formula & space group & system & theory & remark & result & measured \\
\hline
CdHgZn5O7 & R3m & - & HSE06 hybrid DFT & - & electron effective mass m* 0.22 mₑ & - \\
RuPd2NiGe2 & P-4m2 & - & vdW-DF-cx & - & enthalpy of formation -0.3 eV per atom & - \\
rhombohedral vanadium lead oxide VPbO₂ & R3̄m, No. 166 & [112̄0] axis strained uniaxially by +2% & PBEsol+SOC & - & net spin moment 0.4 μ_B/atom & - \\
Sr2FeAgO6 & R-3 & - & DFT (PBEsol) & - & average volume per atom 12 Å3/atom & - \\
monoclinic CaCdF₂Cl₂ & P2/m, No. 10 & - & HSE06+D3(BJ) & - & polycrystalline Poisson's ratio ν (Hill average) 0.282 & - \\
orthorhombic TiNi₅ intermetallic & Cmmm, No. 65 & - & HISS & - & computed energy gap 0.0 eV & - \\
tetragonal rubidium gold hydride Rb₂AuH₅ & I4mm, No. 107 & - & DFT (PBEsol) & - & lowest ω_opt(Γ) (< 0 if imaginary) 61.47 cm^-1; mean clamped-ion dielectric constant 3.278; n_∞ (orientational average) 1.810 & - \\
monoclinic magnesium lead iodide MgPb₂I₆ & C2/m, No. 12 & [010] axis strained uniaxially by +1.5% & HSE06+D3(BJ) & - & lowest ω_opt(Γ) (< 0 if imaginary) 11.60 cm^-1 & - \\
rhombohedral K₄CdBi₂ intermetallic & R3̄m, No. 166 & - & WC & - & electron effective mass m* 0.18 mₑ & - \\
YRh2GaBC & Fmm2 & - & WC & doubtful: it includes the strain energy of another functional's geometry & ΔE_mix vs. I4/mmm YRh₂B₂C and I4/mmm YRh₂Ga₂C -1.981 meV/atom & - \\
tetragonal potassium gallium aluminum oxide K₂GaAlO₄ & I4̄, No. 82 & - & HSE06 hybrid DFT & - & ρ_calc 3.334 g/cm³; mean NN distance 2.015 Å; cell parameter a 5.541 Å; c-axis lattice parameter 7.752 Å; average K-site bond length (4 nearest neighbors) 2.730 Å & - \\
Ti4GaO2S & P-6m2 & - & MACE-MPA-0 (machine-learned potential) & doubtful: it relaxed to a cell whose proportions differ from the given one's by over 8% & average volume per atom 13 Å3/atom & - \\
orthorhombic Hf₂Mo₂CN₂ & Imm2, No. 44 & - & HISS & - & DOS within ~0.2 eV of E_F 0.313 states/eV per atom & - \\
orthorhombic PNSe & I2₁2₁2₁, No. 24 & - & DFT-LDA & - & static dielectric constant κ 10 & - \\
tetragonal Mg₄SiGeO₈ & I4̄, No. 82 & - & r²SCAN+D3(BJ)-ATM & - & enthalpy of formation -2.8 eV per atom & - \\
cubic rubidium sodium cadmium fluoride Rb₂NaCdF₆ & Fm3̄m, No. 225 & - & optPBE-vdW & - & average volume per atom 17 Å3/atom & - \\
rhombohedral cesium zinc antimonide Cs₄ZnSb₂ & R3̄m, No. 166 & in the Fr₄ZnSb₂ lattice & B1WC & - & computed smallest valence-to-conduction band gap at the same k-point 1.866 eV & - \\
rhombohedral Ga₄AlAsBi₄ & R3m, No. 160 & - & r2SCAN meta-GGA & doubtful; metallic, and in good metals electrons carry most of the heat; the lattice part leaves out scattering by electrons, so may be too high & isotropic average of the lattice thermal conductivity tensor at 300 K in the absence of isotopic disorder 8.333 W/(m·K) & - \\
orthorhombic YRhNi intermetallic & Imma, No. 74 & - & DFT (PBEsol) & - & v_L (polycrystal) 5.116 km/s; isotropic aggregate V_S 2.537 km/s; θ_D from elastic constants 336.8 K & - \\
TaIrCu4 & F-43m & - & r2SCAN meta-GGA & - & cell parameter a 6.704 Å; ρ_calc 13.83 g/cm³; mean NN distance 2.502 Å & - \\
trigonal Al₃BN₂As₂ & P3m1, No. 156 & - & DFT (PBEsol) & - & compression modulus 121 GPa & - \\
monoclinic strontium lead tin oxide Sr₂PbSnO₆ & P2₁/c, No. 14 & - & DFT (PBEsol) & - & static dielectric constant κ 20 & - \\
LiLa2O3H & Immm & - & HSE06 hybrid DFT & - & computed smallest valence-to-conduction band gap at the same k-point 3.972 eV & - \\
orthorhombic ZnGa₂GeN₄ & Pmm2, No. 25 & - & mBJ & - & computed energy gap 1.4 eV & ZnGa2GeN4 (alloy, P63mc): band gap 3.02 eV \\